HgPbF6 [No. 123]
functional: PBE+D3
theoretical energy gap: 0.0 eV

Zr2GeSiO8 [No. 82], -1% uniaxial strain along [100]
functional: DFT (LDA)
E(ε) − E(0): 1.036 meV atom⁻¹
uniaxial tensile stress (negative in compression): -3.054 GPa

B3Sb2As [No. 44]
functional: DFT-PBEsol
remark: doubtful
ε(0): 12

ordered Si0.5Ge0.5 [No. 8], +3% biaxial strain in the (001) plane, other dimensions held
functional: DFT-PBE
⟨d_NN⟩: 2.448 Å
minimum first-shell coordination distance d_min of Si: 2.415 Å
maximum first-shell Si–neighbour separation r_max: 2.500 Å

copper iron tin sulfide [No. 42]
functional: DFT-PBE
lattice parameter along the a axis: 7.732 Å
lattice parameter b: 7.735 Å
lattice constant c: 10.73 Å
density: 4.449 g cm⁻³
⟨d_NN⟩: 2.323 Å
minimum first-shell coordination distance d_min of Fe: 2.290 Å
measured: Cu2FeSnS4 (stannite, I-42m): density 4.49 g/cm³ (calculated from X-ray cell)

ZrNiAl [P-62m], +1% biaxial strain in the (11-20) plane
functional: PET-MAD-S 1.6 (machine-learned potential)
volume: 16 A^3/atom

AgBiSeTe [R3m], +2.4% biaxial strain in the (11-20) plane
functional: DFT-PBEsol
volume: 32 A^3/atom

AuCu2SbO4 [No. 10]
functional: DFT-PBEsol
remark: doubtful
formation energy per atom: -0.5 eV atom⁻¹

51R-silicon carbide [No. 160], +4.5% biaxial strain in the (0001) plane
functional: GFN1-xTB (tight binding)
theoretical smallest direct gap: 2.965 eV
measured: unstrained SiC (3C, F-43m): smallest direct gap 6.0 eV (298 K)

HfZr4CN4 [R3m], +3% biaxial strain in the (0001) plane
functional: optB86b-vdW
density of electronic states g(E) within roughly 0.2 eV on either side of the Fermi level: 0.311 states/eV per atom

BeMgO2 [No. 156]
functional: SevenNet-0 (machine-learned potential)
formation energy per atom: -2.5 eV atom⁻¹

Si2GeC [No. 186], +1.5% biaxial strain in the (0001) plane
functional: GFN1-xTB (tight binding)
volume: 17 A^3/atom

elpasolite cesium lithium yttrium chloride [No. 225], -1% uniaxial strain along [110]
functional: DFT-PBEsol
remark: doubtful
direction-averaged hole mass m_h (harmonic mean): 1.486 m₀

NaLiTa2O6 [No. 25]
functional: SevenNet-0+D3(BJ) (machine-learned potential)
remark: without LO-TO splitting
top zone-centre optical mode: 865 cm-1

LiTiC2O6 [No. 155]
functional: DFT-PBE
density: 2.853 g cm⁻³
⟨d_NN⟩: 1.473 Å
lattice parameter along the a axis: 4.652 Å
lattice constant c: 16.28 Å
average Ti-site bond length (6 nearest neighbors): 2.075 Å

GeBiSbSe4 [No. 119], at 4 GPa
functional: DFT (LDA)
volume: 25 A^3/atom

chair graphane (CH)
functional: PBE+D3(BJ)
ε(0): 4

CoCuAl3 [P3m1]
functional: PET-OMat-S (machine-learned potential)
Voigt–Reuss–Hill shear modulus: 76.54 GPa
Hill Young's modulus E_H: 189.2 GPa
elastic stiffness constant C11: 214.6 GPa
elastic stiffness constant C12: 79.16 GPa
elastic stiffness constant C13: 57.48 GPa
elastic stiffness constant C33: 259.8 GPa

SrCr2SnO6 [No. 38]
functional: PBE+U
net spin moment: 0.6 μ_B/atom

TaNb2WC4 [No. 25]
functional: DFT-PBEsol
maximum first-shell C–neighbour separation r_max: 2.267 Å

h-boron nitride, -2% uniaxial strain along [11-20]
functional: DFT (LDA)
remark: doubtful
direction-averaged hole mass m_h (harmonic mean): 0.915 m₀

In2GaSb3 [No. 156]
functional: revTPSS
density of electronic states g(E) within roughly 0.2 eV on either side of the Fermi level: 0.035 states/eV per atom

Ag2YPS4 [C2/m]
functional: DFT-PBEsol
average Y-site bond length (6 nearest neighbors): 2.705 Å

CoFe [No. 74]
functional: EAM (force field)
volume: 11 A^3/atom
measured: CoFe (Pm-3m): volume 11.66 Å³/atom (diffraction)